Within DFT-LDA, BaGe₇P₁₂ (R-3, no. 148) is found to have a theoretical bandgap energy of 0.97 eV. As measured, it has a band gap of 1.6 eV (powder, diffuse reflectance).
FeMn₂PtNi₄ (Pmmm, no. 47) was studied in DFT (PBEsol) (remark: not the ground state; doubtful: it relaxed to a cell whose proportions differ from the given one's by over 8%; without LO-TO splitting), where its ω_max(Γ) equals 287 cm-1.
Within r2SCAN meta-GGA, Mg5ZnSTe5 (P3m1) is found to have a theoretical direct band gap of 2.058 eV.
Co₂MnGa (P4/mmm, no. 123) (P4/mmm starting geometry (form 1)) was studied in r²SCAN-L, where its N(E) within ~0.2 eV of EF equals 0.739 states/eV per atom, its average band velocity magnitude at EF equals 2.569 10⁵ m/s, its degree of spin polarisation around EF equals 62.61 % and its max. atomic spin moment ms equals 2.919 μ_B. In experiments on Co2MnGa (L21, Fm-3m), the ordered moment is 3 μB (for Mn).
Within PET-OMat-S (machine-learned potential), Sr₂PbB₃P₃O₁₅ (C2, no. 5) (+1% [100] uniaxial strain) is found to have a volume per atom of 12.2 Å³ per atom.
Within r2SCAN meta-GGA, magnesium orthosilicate (P-3m1, no. 164) (ε_biax = -1.6% in the (0001) plane) is found to have a theoretical direct band gap of 5.783 eV. Experiment gives unstrained Mg2SiO4 (forsterite, Pnma) a band gap of 8.4 eV (single crystal).
Within HSE06@PBE, K4BeAsP (R3m) is found to have a theoretical direct band gap of 1.680 eV.
LaVMnP₂ (I-4m2, no. 119) was studied in PET-OMat-S (machine-learned potential), where its Hill shear modulus equals 41.13 GPa, its Young's modulus E in the Hill approximation equals 105.9 GPa, its c11 equals 123.0 GPa, its c12 equals 55.42 GPa, its c13 equals 66.95 GPa and its c33 equals 123.9 GPa.
Within SevenNet-0 (machine-learned potential), Zn5CuSiO8 (Immm) is found to have a volume per atom of 10.4 Å³ per atom.
Within DFT (PBEsol), MnAu₃ (Pm-3m, no. 221) (remark: not the ground state) is found to have a N(E) within ~0.2 eV of EF of 0.589 states/eV per atom, an average band velocity magnitude at EF of 5.408 10⁵ m/s, a degree of spin polarisation around EF of -46.39 %, a Hill shear modulus of 26.27 GPa, a Young's modulus E in the Hill approximation of 74.61 GPa and a c11 of 177.9 GPa.
Within revPBE0, SrAu₂SnSe₄ (I222, no. 23) (at p = 2 GPa) is found to have a theoretical bandgap energy of 1.97 eV.
Within r2SCAN meta-GGA, WIrCo₂ (Cmcm, no. 63) (ε_biax = -1.6% in the (010) plane) is found to have a N(E) within ~0.2 eV of EF of 0.479 states/eV per atom, a degree of spin polarisation around EF of 5.73 % and a max. atomic spin moment ms of 0.838 μ_B.
Na₅AgAs₂S₈ (Pm, no. 6) (-0.75% [010] uniaxial strain) was studied in r2SCAN meta-GGA (remark: doubtful), where its directional harmonic mean hole mass ⟨1/mh*⟩⁻¹ equals 1.488 m_e.
TaRuFeAl (F-43m) was studied in optB88-vdW, where its lowest zone-center optical phonon frequency (negative if imaginary) equals 182.6 cm-1.
Within optB88-vdW, Ba2CaN2 (I4/mmm) is found to have a N(E) within ~0.2 eV of EF of 0.921 states/eV per atom.
Within rVV10, niobium disulfide (R-3m, no. 166) (ε_biax = +2.4% in the (0001) plane) is found to have a N(E) within ~0.2 eV of EF of 0.742 states/eV per atom, an average band velocity magnitude at EF of 3.761 10⁵ m/s, a strain energy of 11.93 meV/atom and an average in-plane normal stress (+ tensile, − compressive) of 3.709 GPa.
MgZnPbTiO₆ (R3, no. 146) was studied in r²SCAN+rVV10 (remark: doubtful), where its me* equals 0.51 m_e.
Within PET-MAD-S 1.6 (machine-learned potential), TiGaPt₁₀P₂ (I4/mmm, no. 139) is found to have a ΔHf of -0.61 eV atom⁻¹.
HgBe7S5Se3 (P3m1) was studied in DFT (PBEsol), where its volume per atom equals 16.5 Å³ per atom.
Au₂CoSn (Fm-3m, no. 225) was studied in MACE-MPA-0 (machine-learned potential) (remark: not the ground state), where its volume per atom equals 17.7 Å³ per atom.
Within DFT-LDA, Li₂HPS₄ (P1, no. 1) (-2% [100] uniaxial strain) is found to have a theoretical direct band gap of 2.570 eV.
RuPtP (F-43m, no. 216) (ε_biax = +1% in the (110) plane) was studied in HSE06 hybrid DFT, where its theoretical bandgap energy equals 0.00 eV.
CaPt₂AlSn (P4/nmm, no. 129) (-1% [110] uniaxial strain) was studied in DFT (PBEsol), where its volume per atom equals 19.9 Å³ per atom.
Na₂CdSiSe₄ (I-42m, no. 121) was studied in DFT (PBEsol), where its volume per atom equals 27.7 Å³ per atom.